Computed values

TlSrLaWO6 [F-43m] / DFT-PBE / ρ: 7.332 g/cm3 / average nearest-neighbor distance: 2.209 Å / unit-cell edge length a: 8.635 Å / average nearest-neighbor distance at the 12-coordinate Tl site: 3.061 Å
InTiAs2 [P3m1] / DFT-PBE / ρ: 4.773 g/cm3 / average nearest-neighbor distance: 2.550 Å / unit-cell edge length a: 4.224 Å / c lattice constant: 7.037 Å / average nearest-neighbor distance at the 4-coordinate Ti site: 2.537 Å
NaB [P63/mmc] / DFT-r2SCAN / ρ: 1.874 g/cm3 / average nearest-neighbor distance: 2.141 Å / unit-cell edge length a: 4.669 Å / c lattice constant: 3.173 Å / average nearest-neighbor distance at the 3-coordinate Na site: 2.695 Å
IrCuAl2 [P4/mmm] / DFT-PBE / ρ: 9.507 g/cm3 / average nearest-neighbor distance: 2.594 Å / unit-cell edge length a: 2.989 Å / c lattice constant: 6.055 Å / average nearest-neighbor distance at the 8-coordinate Cu site: 2.588 Å
GaAs [R-3m] / DFT-r2SCAN / ρ: 5.194 g/cm3 / average nearest-neighbor distance: 2.455 Å / unit-cell edge length a: 4.011 Å / c lattice constant: 19.91 Å / average nearest-neighbor distance at the 4-coordinate As site: 2.465 Å; vs expt.: GaAs (cubic, F-43m): density = 5.3 g/cm³ (single crystal)
PdPt3Ni4Si8 [Pm] / DFT-PBEsol / ρ: 8.929 g/cm3 / average nearest-neighbor distance: 2.330 Å / unit-cell edge length a: 7.880 Å / b-axis lattice constant: 3.459 Å / c lattice constant: 7.883 Å / conventional unit-cell parameter β: 94.84 °
InGa3Sb4 [R3m] / DFT-PBE / ρ: 5.317 g/cm3 / average nearest-neighbor distance: 2.711 Å / unit-cell edge length a: 4.475 Å / c lattice constant: 43.81 Å / average nearest-neighbor distance at the 4-coordinate Sb site: 2.741 Å
CsPbF3 [Amm2] / DFT-PBE / ρ: 5.688 g/cm3 / average nearest-neighbor distance: 2.601 Å / unit-cell edge length a: 4.930 Å / b-axis lattice constant: 9.699 Å / c lattice constant: 9.699 Å / shortest interatomic distance involving Pb: 2.459 Å; vs expt.: CsPbF3 (Pm-3m): density = 6 g/cm³
SnPbSe2 [Pmn21] / rev-vdW-DF2 / ρ: 7.097 g/cm3 / average nearest-neighbor distance: 2.829 Å / unit-cell edge length a: 4.317 Å / b-axis lattice constant: 11.97 Å / c lattice constant: 4.380 Å / d_avg (Se site to first-shell neighbours): 3.015 Å
Bi2Te3 [R-3m] / PBE+D3(BJ) / ρ: 7.908 g/cm3 / average nearest-neighbor distance: 3.104 Å / unit-cell edge length a: 4.387 Å / c lattice constant: 30.26 Å / d_avg (Te site to first-shell neighbours): 3.156 Å; vs expt.: density = 7.859 g/cm³ (hexagonal, 298 K), a = 4.384, c = 30.487 Å (rhombohedral tetradymite)
HfMoCN [R3m] / DFT-PBE / ρ: 11.12 g/cm3 / average nearest-neighbor distance: 2.204 Å / unit-cell edge length a: 3.167 Å / c lattice constant: 15.50 Å / average nearest-neighbor distance at the 6-coordinate Hf site: 2.251 Å
Sr2RuHfO6 [I4/m] / DFT (LDA) / ρ: 7.402 g/cm3 / average nearest-neighbor distance: 2.091 Å / unit-cell edge length a: 5.564 Å / c lattice constant: 7.981 Å / average nearest-neighbor distance at the 6-coordinate Hf site: 2.030 Å